DFT results

DFT-PBEsol gives CsKCu2C4 (P4/mmm) a volume of 25.3 A^3/atom.
r²SCAN+SOC gives PrPtPdAl (P6₃mc, hexagonal) a near-Fermi-level density of states (DOS, window half-width ≈ 0.2 eV) of 0.546 states/eV per atom, a highest spin magnetic moment among all atomic sites of 1.942 μ_B and a magnitude of the largest atomic orbital magnetic moment of 0.398 μ_B.
TASK predicts that CoRh3Sb4S4 (R3) has a CBM effective mass of 2.08 m0.
DFT (r2SCAN) gives TaCoSi (P4̄2m, tetragonal) a theoretical band gap E_g of 0.00 eV.
PET-OMAD-S (machine-learned potential) predicts that YTi2N3 (I4/mmm) has a C44 of 131.2 GPa, a ν_H of 0.213, a longitudinal acoustic velocity (polycrystalline average) of 8.482 km s⁻¹, a transverse elastic wave velocity in the polycrystal of 5.119 km s⁻¹ and an elastic Debye temperature θ_D of 757.6 K.
CHGNet 0.3.0 (machine-learned potential) gives LaAu₂Li₂ (I4/mmm, tetragonal) (+1.6% biaxial strain in the (001) plane, other dimensions held) (remark: doubtful: it relaxed to a cell whose proportions differ from the given one's by over 8%) an energy difference ΔE with respect to the unstrained lattice of 3.569 meV/atom and a mean in-plane stress σ_∥ (positive = tensile) of 1.570 GPa.
r²SCAN+D3(BJ) predicts that NbZr₃Se₆Te₂ (P3m1, trigonal) (on the lattice of NbMo3Se6Te2) has a mean distance to the closest neighbouring atom of 2.653 Å and a mean Zr-site bond distance (CN = 6) of 2.717 Å.
DFT (r2SCAN) gives Ru₉Pt (P6̄m2, hexagonal) a unit cell dimension a of 2.715 Å, a lattice constant c of 21.52 Å, a theoretical density of 13.35 g/cm^3, a mean distance to the closest neighbouring atom of 2.631 Å, a d_min(Pt–first shell) of 2.715 Å and a maximum distance from Pt to its first-shell neighbors of 2.778 Å.
DFT (r2SCAN) gives WMo₆ (C2/m, monoclinic) (+0.8% biaxial strain in the (001) plane) a volume of 15.9 A^3/atom.
DFT-PBEsol predicts that Sc2O2Se (Immm) has a CBM effective mass of 1.57 m0.
DFT-PBEsol predicts that Mo2Cr2C3 (C2/m) (-0.75% uniaxial strain along [010]) has a near-Fermi-level density of states (DOS, window half-width ≈ 0.2 eV) of 0.644 states/eV per atom, an energy difference ΔE with respect to the unstrained lattice of 0.660 meV/atom and a σ (uniaxial, tension positive) of -2.750 GPa.
hybrid DFT (HSE06) predicts that MoCo (Pnma, orthorhombic) has a theoretical band gap E_g of 0.00 eV.
MACE-MPA-0 (machine-learned potential) predicts that Ca₂Fe₂Ge₂N (C2/m, monoclinic) has a ΔE_f of -0.57 eV atom⁻¹.
DFT (r2SCAN) gives Ba₂Zn₂PBiO (Cm, monoclinic) a ΔE_f of -1.24 eV atom⁻¹.
PBEsol+SOC gives In₃Se (Imm2, orthorhombic) (remark: doubtful: it includes the strain energy of another functional's geometry) a ΔE_f of -0.16 eV atom⁻¹.
CHGNet 0.3.0 (machine-learned potential) gives A15 trivanadium silicide (Pm3̄n, cubic) (-1% uniaxial strain along [110]) a volume of 13.0 A^3/atom. In the lab, unstrained V3Si (Pm-3n) shows a volume of 13.30 Å³/atom (diffraction).
BLYP predicts that TiNi₆Ge (P4/mmm, tetragonal) has a volume of 12.2 A^3/atom.
AM05 predicts that TiMnCoGa (F4̄3m, cubic) (-2.4% biaxial strain in the (001) plane, other dimensions held) has a magnetic moment of 0.23 μB per atom.
MS-B86bl gives ZnPbTeO6 (P312) a near-Fermi-level density of states (DOS, window half-width ≈ 0.2 eV) of 0.240 states/eV per atom.
DFT (r2SCAN) predicts that SrSnO3 (Imma) (+1% biaxial strain in the (100) plane) has an E_onset (α = 10 μm⁻¹) of 3.852 eV, a R(589 nm) of 11.77 %, a refractive index n (λ = 589 nm) of 2.045, an extinction coefficient at 589 nm of 0.000, a refractive index n (λ = 193 nm) of 2.304 and an extinction coefficient at 193 nm of 0.369.
HSE06+D3(BJ) gives C₉H₇N₃ (P1̄, triclinic) (remark: doubtful) an orientationally averaged effective hole mass (harmonic average) of 4.684 m0.
MACE-MPA-0 (machine-learned potential) gives CuAg₂In₂ (P3̄m1, trigonal) (remark: without LO-TO splitting) a maximum zone-center phonon frequency (no LO-TO splitting) of 150 1/cm.
DFT-PBEsol gives Ti4IrNi3 (R-3m) a ΔE_f of -0.51 eV atom⁻¹.
hybrid DFT (HSE06) gives KAu₂AsO₄ (I222, orthorhombic) a volume of 18.2 A^3/atom.